DFT results

VMoB2 (Pmc21, no. 26) by DFT-r2SCAN => mean atomic volume 9.7 A^3/atom
BaSrInSbO6 (F-43m) by DFT-r2SCAN => mean atomic volume 13.9 A^3/atom
Sr2CaAgN (P4/mmm, no. 123) by r²SCAN+rVV10 => mean atomic volume 26.3 A^3/atom
KAl(NH2)4 (C2221, no. 20) by DFT-r2SCAN => mean atomic volume 10.1 A^3/atom
KBaSbS4 (P21/m) by r²SCAN+rVV10 => mean atomic volume 29.9 A^3/atom
CsB7O10(OH)2 (C2/c) by DFT-r2SCAN => mean atomic volume 11.8 A^3/atom; vs observed: volume 11.70 Å³/atom (296 K, diffraction)
NiCoCm2O6 (R-3, no. 148) by r²SCAN+U => mean atomic volume 11.1 A^3/atom
Sr2TiMoO6 (C2/m, no. 12) by r²SCAN+U => mean atomic volume 12.4 A^3/atom